Computed values

r²SCAN+rVV10 predicts that TiVS₂Te₂ (space group P6̄m2, hexagonal) has a density of states within about 0.2 eV of the Fermi level of 0.566 states/eV per atom, a spin polarisation near the Fermi level of 16.20 % and a largest spin moment on one atom of 1.295 μB. BLYP gives wurtzite ZnTe (space group P63mc) (+2.25% shear strain between [1-100] and [11-20]) an energy relative to the unstrained cell of 0.985 meV/atom and a shear stress of 0.485 GPa. MACE-MPA-0 (machine-learned potential) predicts that Mg2Zr2Ga (space group I4/mmm) has an elastic constant C44 of 57.82 GPa, a Poisson's ratio (Hill average) of 0.273, a longitudinal speed of sound in a polycrystal of 4.843 km/s, a transverse speed of sound in a polycrystal of 2.707 km/s and an elastic Debye temperature of 326.8 K. GGA-PBEsol predicts that Rb2MgI2Cl2 (space group I4/mmm) has a formation energy of -1.67 eV/atom. vdW-DF2 predicts that RuWCN (space group I4₁md, tetragonal) (in the unit cell of TiWCN) has a density of states within about 0.2 eV of the Fermi level of 0.978 states/eV per atom. GGA-PBEsol gives SrHgF₄ (space group P4/mmm, tetragonal) a formation energy of -2.68 eV/atom. PET-OMat-S+D3(BJ) (machine-learned potential) gives rhombohedral MoS₂ (sheared by +2.4% between the [11̄00] and [0001] axes) an energy relative to the unstrained cell of 0.473 meV/atom and a shear stress of 0.370 GPa. TM predicts that BaCaAuP (space group F-43m) has an electron effective mass of 0.15 m_e. HSE predicts that ordered Cd₀.₃₇₅Hg₀.₂₅Zn₀.₃₇₅S (space group P3m1, trigonal) ((0001)-plane biaxial strain: -3%) has a calculated smallest direct gap of 1.488 eV, an energy relative to the unstrained cell of 14.35 meV/atom and a mean in-plane stress, positive in tension of -3.341 GPa. optB88-vdW gives MoRh₂ (space group Cmcm, orthorhombic) a density of states within about 0.2 eV of the Fermi level of 0.940 states/eV per atom. PET-OMat-S (machine-learned potential) predicts that ordered Sc₀.₅In₀.₂₅Al₀.₂₅N (space group Cm, monoclinic) has a formation energy of -1.13 eV/atom. MACE-MPA-0+D3(BJ) (machine-learned potential) predicts that ordered BiSeI₀.₅Br₀.₅ (space group Pm, monoclinic) (uniaxially strained by +0.8% along [001]) has a lowest optical phonon at the zone centre (negative if imaginary) of 38.06 cm⁻¹. LAK predicts that In₃O₄I (space group P4/mmm, tetragonal) has a calculated smallest direct gap of 0.956 eV. optPBE-vdW gives LaPtGa₃ (space group Fmm2, orthorhombic) a density of states within about 0.4 eV of the Fermi level of 0.454 states/eV per atom. MS1 predicts that K₂SnMg₂Te₄ (space group C2/m, monoclinic) (remark: doubtful) has an electron effective mass of 0.57 m_e. PBEsol+DMFT predicts that NbPtGa (space group F4̄3m, cubic) (uniaxially strained by +1% along [001]) has a calculated band gap of 0.42 eV. GGA-PBEsol gives YZnGa2 (space group P4/mmm) an elastic constant C13 of 47.66 GPa, an elastic constant C33 of 152.5 GPa, an elastic constant C44 of 63.40 GPa, a Drude plasma energy (mean over directions) of 5.605 eV, a Drude plasma energy (in the basal plane) of 5.514 eV and a Drude plasma energy (along c) of 5.782 eV. PET-MAD-S 1.6 (machine-learned potential) gives Ta₂V₂C₃ (space group R3m, rhombohedral) a formation energy of -0.60 eV/atom. PET-OMAD-S (machine-learned potential) predicts that B₃As₂Sb (space group P3m1, trigonal) (remark: without LO-TO splitting) has a highest zone-center phonon of 679 cm-1. PBEsol0 gives stannite Cu₂ZnGeSe₄ a volume of 21.3 Å³/atom. Experimentally, it has a volume of 21.73 Å³/atom (diffraction). PET-OMat-S (machine-learned potential) gives Ca₂ZrMnO₆ (space group Fm3̄m, cubic) (remark: not the ground state) a shear modulus (Hill average) of 46.78 GPa, a Young's modulus (Hill average) of 128.2 GPa, an elastic constant C11 of 330.1 GPa, an elastic constant C12 of 81.03 GPa, an elastic constant C44 of 20.83 GPa and a Poisson's ratio (Hill average) of 0.370. HISS gives CsLiMgO₂ (space group C2/m, monoclinic) a calculated band gap of 6.03 eV. PET-OMat-S (machine-learned potential) gives Sc2HfCu (space group P4/mmm) a formation energy of -0.11 eV/atom. M08-SO predicts that ordered Cs₀.₅Rb₀.₅K₂TeH (space group I4/mmm, tetragonal) (uniaxially strained by -3% along [110]) has a calculated smallest direct gap of 4.653 eV.